Simulation summary

Compound, Symmetry, Case, Theory, Remark, Result, lab value
TiPtSe2Te2, P3m1, 1 + 1 superlattice, r²SCAN, doubtful, density of states within about 0.4 eV of the Fermi energy 0.326 states/eV per atom, -
LaYNi₂C₄, Pmm2, 1 + 1 superlattice, r2SCAN+rVV10, -, enthalpy of formation -0.42 eV per atom, -
Bi₂AlRuO₆, R3, 1 + 1 superlattice, MACE-MPA-0 (machine-learned potential), -, enthalpy of formation -1.61 eV per atom, -
gallium telluride, -, "2D form, two layers, parallel, Te over a hollow", HSEsol, doubtful, ionization potential 5.23 eV, -
chalcopyrite silver aluminum sulfide, I4̄2d, -, GGA-PBEsol, -, atomic volume 20.7 A^3/atom, volume = 20.80 Å³/atom (diffraction)
YLuO3, P-3m1, 2 + 2 superlattice, GGA-PBE, -, harmonic average of the effective mass of holes over crystal directions 0.899 m₀; VRH shear modulus G 42.59 GPa; Hill Young's modulus EH 116.5 GPa; elastic stiffness coefficient c11 251.3 GPa; elastic stiffness coefficient c12 144.0 GPa; elastic stiffness coefficient c13 97.52 GPa, -
Th2P2SeS, P21/m, 2 + 2 superlattice, r²SCAN, -, enthalpy of formation -1.71 eV per atom, -
TiNiCo2Si2, P21/c, 2 + 2 superlattice, WC, -, density of states within about 0.4 eV of the Fermi energy 0.745 states/eV per atom, -